barium ruthenium rhodium antimonide BaRuRhSb2 (P4/nmm, no. 129) / DFT (r2SCAN) / highest magnetic moment on any atom 0.31 Bohr magnetons / saturation magnetization 0.03 T / magnitude of the spin polarization at the Fermi level 10 % / energy change from FM to the most stable non-FM ordering 1 meV per magnetic atom
Ru2B9N9 (R3m, no. 160) / DFT (r2SCAN) / theoretical density 5.23 g/cm³ / energy relative to competing phases 194 meV/atom / cohesive energy (E_coh) 6.62 eV/atom / total DOS at the Fermi energy 0.14 per eV per atom
KBC7 (P-6m2), no spin / DFT (r2SCAN) / calculated band gap 0.48 eV
Fr2TaOF5 (P2_1/m, no. 11) / r²SCAN+rVV10 / theoretical density 6.93 g/cm³ / energy relative to competing phases -25 meV/atom
zirconium germanide Zr2Ge (I4/mcm, no. 140) / DFT (r2SCAN) / net magnetic moment μ 0.00 μ_B/atom
hafnium nickel phosphide HfNiP (Pnma, no. 62) / DFT (r2SCAN) / atomic volume 13.7 Å³ per atom
beryllium aluminum oxide BeAl2O4 (Fd-3m, no. 227) / DFT (r2SCAN) / atomic volume 8.1 Å³ per atom [observed: BeAl2O4 (Pnma): volume 8.14 Å³/atom (diffraction)]
KBaRe2O6 (P4/mmm) / DFT (r2SCAN) / theoretical density 8.56 g/cm³ / energy relative to competing phases 43 meV/atom / cohesive energy (E_coh) 5.59 eV/atom / total DOS at the Fermi energy 0.39 per eV per atom
tantalum iridium boride TaIrB4 (Pmma, no. 51) / DFT (r2SCAN) / bulk modulus B0 290 GPa
silver yttrium selenide AgYSe2 (P-3m1, no. 164), element: Ag / r²SCAN+rVV10, harmonic / lowest Γ-point optical phonon frequency (r2SCAN, negative if imaginary) 47 1/cm / r2SCAN maximum zone-center phonon frequency without the nonanalytic correction 208 1/cm / lowest cell-doubling phonon frequency (r2SCAN, negative if imaginary) 28 1/cm / phonon ω_min (r2SCAN, negative if imaginary, else 0) 0 1/cm / maximum phonon frequency (r2SCAN) 243 1/cm / avg. phonon freq. (DFT, r2SCAN) 119 1/cm
Y2CuInSe4 (Cmcm) / r²SCAN+rVV10 / theoretical density 5.58 g/cm³ / energy relative to competing phases 56 meV/atom / cohesive energy (E_coh) 4.76 eV/atom
Ta-Os-Be compound TaOsBe2 (Fm-3m, no. 225) / DFT (PBE) / atomic volume 12.0 Å³ per atom
MnCrB2O5 (P-1) / r²SCAN+U+rVV10 / net magnetic moment μ 0.00 μ_B/atom
cesium gold selenide Cs3AuSe (P4/nmm, no. 129) / hybrid DFT (HSE06) / calculated band gap 2.09 eV
Mg-Mn-Ni compound MgMnNi2 (Fm-3m, no. 225), transition: Curie / PBE linear response, mean field / Curie temperature TC in the mean-field approximation (linear-response method) 740 K
Y3Tl5 (Cmcm) / DFT (r2SCAN) / net magnetic moment μ 0.00 μ_B/atom
(PH3S)(PH3Se) (P-1, no. 2) / r²SCAN+D4 / formation enthalpy -0.05 eV/atom
Os-V-Ga compound Os2VGa (Fm-3m, no. 225) / DFT (PBE) / net magnetic moment μ 0.00 μ_B/atom
KTlHfO3 (P21/m) / hybrid DFT (HSE06) / formation enthalpy -2.28 eV/atom
KSi3AsSe5 (P1, no. 1) / DFT (r2SCAN) / net magnetic moment μ 0.00 μ_B/atom
Ag3PO4 (Cm, no. 8) / DFT (LDA) / net magnetic moment μ 0.00 μ_B/atom
potassium copper zinc telluride K2CuZnTe4 (I-4m2, no. 119) / DFT (r2SCAN) / theoretical density 4.89 g/cm³ / energy relative to competing phases 44 meV/atom / cohesive energy (E_coh) 2.68 eV/atom / total DOS at the Fermi energy 0.08 per eV per atom
NaGaIrO5 (C2/c) / r²SCAN+rVV10 / calculated smallest direct gap 0.65 eV
Be2SiON2 (P6_3mc, no. 186) / DFT (r2SCAN) / theoretical density 3.15 g/cm³ / energy relative to competing phases 27 meV/atom / cohesive energy (E_coh) 6.01 eV/atom
ZnInNTe (Pna2_1, no. 33) / DFT (r2SCAN) / net magnetic moment μ 0.00 μ_B/atom
Li3P2O2N3 (P2_1, no. 4) / hybrid DFT (HSE06) / calculated band gap 7.15 eV
Na3AlF6 (P21/c) / DFT (PBE) / formation enthalpy -3.12 eV/atom [observed: formation enthalpy -3301.2 kJ/mol]
strontium lutetium fluoride Sr2LuF7 (I4mm, no. 107) / hybrid DFT (HSE06) / calculated smallest direct gap 8.25 eV
La-In compound LaIn3 (P6_3/mmc, no. 194) / DFT (PBE) / formation enthalpy -0.48 eV/atom [observed: LaIn3 (AuCu3 type, Pm-3m): formation enthalpy -49.94 kcal/mol (298 K, DTA)]
NiSeCl (Pmmn, no. 59) / r²SCAN+rVV10 / theoretical density 5.00 g/cm³ / energy relative to competing phases 117 meV/atom / cohesive energy (E_coh) 3.60 eV/atom / total DOS at the Fermi energy 0.32 per eV per atom
Rb2Mn3S4 (Cm) / hybrid DFT (HSE06) / bandgap calculated with the HSE06 hybrid functional 2.84 eV
CoO(OH) (Pmn2_1, no. 31) / DFT (r2SCAN) / net magnetic moment μ 0.00 μ_B/atom